With r²SCAN, we obtain for the (110) surface plane of RuNiSi2 [P4/mmm, No. 123] (film 6.2 angstroms in thickness) a density of states within about 0.2 eV of the Fermi energy of 0.476 states/eV per atom.

With PBE0, we obtain for the (100) surface plane of löllingite (FeAs2) (film 7.9 angstroms in thickness) an ionization potential of 5.05 eV.

Calculations on the (11-20) surface of CuBi [P63/mmc] (4.3 Å film) with PBEsol yield an average nearest-neighbor distance ⟨d_NN⟩ of 2.574 Å, a distance between the top and bottom atomic planes of the slab of 2.116 Å and a smallest interatomic separation of 2.545 Å.

Calculations on Hf3S4Se2 [P-3m1] with PBEsol yield a theoretical widest band gap in the vicinity of the Fermi level of 0.418 eV and a theoretical gap between the highest occupied and lowest unoccupied levels of 0.418 eV.

Calculations on the (001) surface plane of rock salt MgO (film 17.0 angstroms in thickness) with SCAN (remark: doubtful: it includes the strain energy of another functional's geometry) yield a surface energy γ of 1.19 J m⁻². As measured, the (001) surface of MgO (Fm-3m) has a surface energy of 1.2 J/m² ((001) face, extrapolated to 0 K, cleavage or contact angle).

With MS2, we obtain for indium replacing molybdenum in 2H-MoSe2 (dopant: In, 25%) a theoretical gap between the highest occupied and lowest unoccupied levels of 0.000 eV.

With PBEsol, we obtain for the (10-11) surface of PtTe [R-3m] (13.5 Å film) a workfunction of 4.80 eV.

With PBE, we obtain for the (010) surface plane of gamma-TeO2 (film 5.1 angstroms in thickness) a surface energy γ of 0.29 J m⁻².

Calculations on a (11-20) film of LuScSbBi (~9 Å thick) with HSEsol (remark: doubtful: this k-mesh is coarse for a metal) yield a workfunction of 4.03 eV.

With PW91, we obtain for a neutral nitrogen vacancy defect (site 4 of 4) in ZnIn6GeN8 [P3m1, No. 156] (32 atoms/cell) a theoretical gap between the highest occupied and lowest unoccupied levels of 0.000 eV.

Calculations on Na4Se5S [Cm, No. 8] with HSE03 yield a theoretical band gap E_g of 1.27 eV.

With LDA, we obtain for TaTiSe4 [P-6m2, No. 187] a density of states within about 0.4 eV of the Fermi energy of 0.627 states/eV per atom.

With PBE, we obtain for Cs2NaAgF6 [I4/mmm] a ρ_calc of 4.452 g/cm3, an average nearest-neighbor distance ⟨d_NN⟩ of 2.280 Å, a lattice parameter along the a axis of 6.235 Å, a c of 9.798 Å, an average distance from Ag to its 4 nearest neighbors of 1.964 Å and an average distance from Na to its 4 nearest neighbors of 2.345 Å.

With PBE+D3(BJ), we obtain for Nb substituting for Mo in TaMoS4 [P-6m2] (1 in 4) a lattice parameter along the a axis of 3.252 Å, a c of 11.96 Å, an average distance from the dopant site to its 6 nearest neighbors of 2.450 Å and a per-atom volume change ΔV/V_0 of 1.163 %.

With r²SCAN, we obtain for the (11-20) surface of CdHgTe2 [P3m1] (9.2 Å film) an average nearest-neighbor distance ⟨d_NN⟩ of 2.787 Å, a distance between the top and bottom atomic planes of the slab of 7.389 Å and a smallest interatomic separation of 2.763 Å.

With r2SCAN+rVV10, we obtain for neutral carbon on the cobalt site in CoC2N2S2 [C2/m, No. 12] (28 atoms/cell) (remark: doubtful) a total spin magnetic moment of the cell of 3 μ_B and a maximum local spin moment of 1.182 μ_B.

With r2SCAN+rVV10, we obtain for W2TiMoSe8 [Pmm2] (remark: doubtful: it includes the strain energy of another functional's geometry) a formation energy of -0.75 eV/atom.

With PET-MAD-S 1.6 (machine-learned potential), we obtain for ThRu3B2 [P6/mmm, No. 191] a bulk modulus B_0 of 224 GPa.

Calculations on Pt3Au [C2/c] with PBEsol yield a lattice parameter along the a axis of 9.689 Å, a lattice constant b of 5.584 Å, a c of 4.833 Å, a ρ_calc of 21.05 g/cm3, an average nearest-neighbor distance ⟨d_NN⟩ of 2.764 Å and a lattice parameter β (conventional cell) of 109.3 deg.

With PBE, we obtain for a neutral nitrogen vacancy defect in rock salt InN (in the nitrogen-rich limit, using a cell of 32 atoms) an E_f of 0.97 eV.

With PBE, we obtain for Ga6P3Sb2As [C2, No. 5] a G_VRH of 39.74 GPa, a Hill-averaged Young's modulus of 97.86 GPa, a frequency of the highest optical mode at Γ in the computed cell of 325.0 cm^-1, a formation energy referenced to the P-4m2 phases of Ga2PSb and Ga2PAs of 4.402 meV atom⁻¹, a Poisson's ratio (Hill) of 0.231 and a Vickers hardness predicted by an empirical model of 6.001 GPa.

Calculations on Zr2Si [I4/mcm] with PBE yield a density of states within about 0.4 eV of the Fermi energy of 0.566 states/eV per atom.

With PBEsol, we obtain for chlorine replacing oxygen in layered LiTiO2 [R-3m, No. 166] (1/14 substitution) a lattice parameter along the a axis of 2.908 Å, a c of 15.16 Å, an average distance from the dopant site to its 6 nearest neighbors of 2.284 Å and a per-atom volume change ΔV/V_0 of 4.561 %.

With rev-vdW-DF2, we obtain for rhombohedral CrBr3 a theoretical widest band gap in the vicinity of the Fermi level of 1.318 eV and a theoretical gap between the highest occupied and lowest unoccupied levels of 1.318 eV. Measurements on it find an optical gap of 1.48 eV (1.6 K, photoluminescence).